Simulation summary

Compound, Space group, Case, Functional, Result, experiment
tetragonal PtRuTiSi2, I-4m2, lattice parameters set to ZrRuPtSi2 values, DFT-PBEsol, "electronic density of states near the Fermi level (within about 0.2 eV) 0.541 states/eV per atom; Drude ħω_p (rms average over x, y and z) 4.260 eV; intraband plasma energy for polarisation parallel to the basal plane 3.735 eV; c-axis Drude plasma frequency 5.153 eV; direction-averaged resistivity scaling figure of merit (ρ_0λ) 12.56 10⁻¹⁶ Ω m²; ρλ perpendicular to the c-axis 15.56 10⁻¹⁶ Ω m²", -
hexagonal TaZrN2, P-6m2, -, DFT-PBE, electronic density of states near the Fermi level (within about 0.2 eV) 0.374 states/eV per atom; mean magnitude of the group velocity on the Fermi surface 4.455 10⁵ m/s, -
hexagonal NbB2, -, -, LAK, electronic density of states near the Fermi level (within about 0.2 eV) 0.320 states/eV per atom; mean magnitude of the group velocity on the Fermi surface 8.717 10⁵ m/s, -
fcc La, Fm-3m, +1% (001) biaxial strain, DFT-r2SCAN, "electronic density of states near the Fermi level (within about 0.2 eV) 1.833 states/eV per atom; mean magnitude of the group velocity on the Fermi surface 4.278 10⁵ m/s; Drude ħω_p (rms average over x, y and z) 5.397 eV; intraband plasma energy for polarisation parallel to the basal plane 5.402 eV; c-axis Drude plasma frequency 5.387 eV; direction-averaged resistivity scaling figure of merit (ρ_0λ) 8.094 10⁻¹⁶ Ω m²", -
tetragonal Cu2Ca, I4/mmm, -, DFT-r2SCAN, electronic density of states near the Fermi level (within about 0.2 eV) 0.408 states/eV per atom; mean magnitude of the group velocity on the Fermi surface 5.801 10⁵ m/s, -
fcc Ca, Fm-3m, -, DFT-r2SCAN, "electronic density of states near the Fermi level (within about 0.2 eV) 1.196 states/eV per atom; mean magnitude of the group velocity on the Fermi surface 4.626 10⁵ m/s; Drude ħω_p (rms average over x, y and z) 4.652 eV; direction-averaged resistivity scaling figure of merit (ρ_0λ) 12.71 10⁻¹⁶ Ω m²", -
IrCu, P-6m2, -, DFT-r2SCAN, electronic density of states near the Fermi level (within about 0.2 eV) 1.159 states/eV per atom; mean magnitude of the group velocity on the Fermi surface 3.088 10⁵ m/s; shear modulus (VRH average) 91.65 GPa; Hill-averaged Young's modulus 245.8 GPa; elastic tensor component C11 451.5 GPa; elastic tensor component C12 220.4 GPa, -
tetragonal HfTa2C3, I4/mmm, -, DFT-r2SCAN, electronic density of states near the Fermi level (within about 0.2 eV) 0.275 states/eV per atom; shear modulus (VRH average) 224.4 GPa; Hill-averaged Young's modulus 541.5 GPa; elastic tensor component C11 584.5 GPa; elastic tensor component C12 203.9 GPa; elastic tensor component C13 128.5 GPa, -
hexagonal MoTaN2, P-6m2, -, DFT (LDA), electronic density of states near the Fermi level (within about 0.2 eV) 0.442 states/eV per atom; mean magnitude of the group velocity on the Fermi surface 4.911 10⁵ m/s, -
Zn2Pb, Fm-3m, -, DFT (LDA), electronic density of states near the Fermi level (within about 0.2 eV) 0.275 states/eV per atom; mean magnitude of the group velocity on the Fermi surface 10.96 10⁵ m/s; elastic tensor component C11 43.56 GPa; elastic tensor component C12 55.15 GPa; elastic tensor component C44 -6.02 GPa, -
NaCl-type HfC, -, +1% (110) biaxial strain, DFT-r2SCAN, "electronic density of states near the Fermi level (within about 0.2 eV) 0.123 states/eV per atom; Drude ħω_p (rms average over x, y and z) 3.667 eV; direction-averaged resistivity scaling figure of merit (ρ_0λ) 28.13 10⁻¹⁶ Ω m²; ΔE vs. the undeformed cell 4.359 meV per atom; mean in-plane stress σ_∥ (positive = tensile) 5.477 GPa", -
AgAl3, P63/mmc, on the lattice of IrAl3, DFT-PBEsol, electronic density of states near the Fermi level (within about 0.2 eV) 0.404 states/eV per atom, -
tetragonal SnMgO2, P-4m2, lattice parameters set to MgZnO2 values, DFT-PBE, electronic density of states near the Fermi level (within about 0.2 eV) 0.138 states/eV per atom, -
α-Zr, P63/mmc, -, WC, electronic density of states near the Fermi level (within about 0.2 eV) 1.012 states/eV per atom; mean magnitude of the group velocity on the Fermi surface 3.394 10⁵ m/s, -
2H-Ag, -, initial structure: hcp, DFT-r2SCAN, "electronic density of states near the Fermi level (within about 0.2 eV) 0.265 states/eV per atom; mean magnitude of the group velocity on the Fermi surface 14.27 10⁵ m/s; Drude ħω_p (rms average over x, y and z) 9.276 eV; intraband plasma energy for polarisation parallel to the basal plane 9.301 eV; c-axis Drude plasma frequency 9.225 eV; direction-averaged resistivity scaling figure of merit (ρ_0λ) 8.453 10⁻¹⁶ Ω m²", "Ag (Fm-3m): plasma energy = 8.88 eV (Drude fit to reflectance), plasma energy = 9.2 eV (Drude fit with constant interband permittivity), plasma energy = 9.12 eV (Drude model)"
hexagonal close-packed Re, -, -, DFT-PBE, electronic density of states near the Fermi level (within about 0.2 eV) 0.871 states/eV per atom; mean magnitude of the group velocity on the Fermi surface 5.368 10⁵ m/s, -
Au, Fm-3m, -, DFT (LDA), "electronic density of states near the Fermi level (within about 0.2 eV) 0.286 states/eV per atom; mean magnitude of the group velocity on the Fermi surface 13.29 10⁵ m/s; Drude ħω_p (rms average over x, y and z) 8.921 eV; direction-averaged resistivity scaling figure of merit (ρ_0λ) 8.351 10⁻¹⁶ Ω m²; shear modulus (VRH average) 30.46 GPa; Hill-averaged Young's modulus 86.78 GPa", "plasma energy = 9 eV (Drude, interband term separate), shear modulus = 27 GPa (polycrystal, pure, annealed), Young's modulus = 82.7 GPa (wrought)"
B1 LaSe, -, "+1.5% equibiaxial strain in (001), other strain components zero", DFT-r2SCAN, "electronic density of states near the Fermi level (within about 0.2 eV) 0.588 states/eV per atom; mean magnitude of the group velocity on the Fermi surface 7.002 10⁵ m/s; Drude ħω_p (rms average over x, y and z) 5.528 eV; intraband plasma energy for polarisation parallel to the basal plane 5.467 eV; c-axis Drude plasma frequency 5.649 eV; direction-averaged resistivity scaling figure of merit (ρ_0λ) 12.09 10⁻¹⁶ Ω m²", -
β-Sn, I41/amd, "-2.4% equibiaxial strain in (001), other strain components zero", DFT-PBEsol, "electronic density of states near the Fermi level (within about 0.2 eV) 0.437 states/eV per atom; mean magnitude of the group velocity on the Fermi surface 13.20 10⁵ m/s; Drude ħω_p (rms average over x, y and z) 9.280 eV; intraband plasma energy for polarisation parallel to the basal plane 9.513 eV; c-axis Drude plasma frequency 8.797 eV; direction-averaged resistivity scaling figure of merit (ρ_0λ) 8.209 10⁻¹⁶ Ω m²", -
tetragonal Zr2CN, P4/mmm, -, DFT-PBEsol, "electronic density of states near the Fermi level (within about 0.2 eV) 0.251 states/eV per atom; mean magnitude of the group velocity on the Fermi surface 8.020 10⁵ m/s; Drude ħω_p (rms average over x, y and z) 6.092 eV; intraband plasma energy for polarisation parallel to the basal plane 5.948 eV; c-axis Drude plasma frequency 6.369 eV; direction-averaged resistivity scaling figure of merit (ρ_0λ) 11.31 10⁻¹⁶ Ω m²", -
Ir2B, Fm-3m, -, DFT-PBE, electronic density of states near the Fermi level (within about 0.2 eV) 0.962 states/eV per atom; mean magnitude of the group velocity on the Fermi surface 6.403 10⁵ m/s, -
α-Mg, -, +4.5% (10-10) biaxial strain, DFT-PBEsol, "electronic density of states near the Fermi level (within about 0.2 eV) 0.426 states/eV per atom; mean magnitude of the group velocity on the Fermi surface 9.813 10⁵ m/s; Drude ħω_p (rms average over x, y and z) 7.944 eV; direction-averaged resistivity scaling figure of merit (ρ_0λ) 9.406 10⁻¹⁶ Ω m²; mean in-plane stress σ_∥ (positive = tensile) 2.284 GPa", -
tetragonal ordered W0.5Mo0.5, P4/nmm, -, DFT-PBE, electronic density of states near the Fermi level (within about 0.2 eV) 0.516 states/eV per atom; mean magnitude of the group velocity on the Fermi surface 5.158 10⁵ m/s, -
cubic In2Pt, Fm-3m, -, DFT-PBE, electronic density of states near the Fermi level (within about 0.2 eV) 0.375 states/eV per atom; mean magnitude of the group velocity on the Fermi surface 11.45 10⁵ m/s, -
B2 MgAg, Pm-3m, +2.4% biaxial strain in the (110) plane, DFT-PBEsol, "electronic density of states near the Fermi level (within about 0.2 eV) 0.282 states/eV per atom; mean magnitude of the group velocity on the Fermi surface 12.69 10⁵ m/s; Drude ħω_p (rms average over x, y and z) 8.425 eV; direction-averaged resistivity scaling figure of merit (ρ_0λ) 9.220 10⁻¹⁶ Ω m²; mean in-plane stress σ_∥ (positive = tensile) 3.020 GPa", -
hexagonal Ga2Y, P6/mmm, at 2 GPa, DFT-PBE, electronic density of states near the Fermi level (within about 0.2 eV) 0.447 states/eV per atom; mean magnitude of the group velocity on the Fermi surface 6.086 10⁵ m/s, -
Pt, Fm-3m, -, DFT-PBEsol, "electronic density of states near the Fermi level (within about 0.2 eV) 1.784 states/eV per atom; mean magnitude of the group velocity on the Fermi surface 4.312 10⁵ m/s; Drude ħω_p (rms average over x, y and z) 8.900 eV; direction-averaged resistivity scaling figure of merit (ρ_0λ) 3.443 10⁻¹⁶ Ω m²", plasma energy = 5.15 eV (Drude fit by eye to infrared optical constants)
cubic ordered Ti0.5Zr0.5Ni, Fm-3m, -, RPBE, electronic density of states near the Fermi level (within about 0.2 eV) 1.356 states/eV per atom; mean magnitude of the group velocity on the Fermi surface 3.048 10⁵ m/s, -
Cu, -, -, DFT-PBEsol, electronic density of states near the Fermi level (within about 0.2 eV) 0.298 states/eV per atom; mean magnitude of the group velocity on the Fermi surface 10.86 10⁵ m/s, -
B11 CuTi, -, +1% (001) biaxial strain, DFT-PBE, electronic density of states near the Fermi level (within about 0.2 eV) 0.625 states/eV per atom; mean magnitude of the group velocity on the Fermi surface 3.690 10⁵ m/s; ΔE vs. the undeformed cell 0.854 meV per atom; mean in-plane stress σ_∥ (positive = tensile) 1.615 GPa, -
ZrTa2C3, P-3m1, -, DFT-r2SCAN, electronic density of states near the Fermi level (within about 0.2 eV) 0.270 states/eV per atom, -
tetragonal Cd2SrSi2, I4/mmm, lattice parameters set to SrCd2Ge2 values, optB88-vdW, electronic density of states near the Fermi level (within about 0.2 eV) 0.416 states/eV per atom, -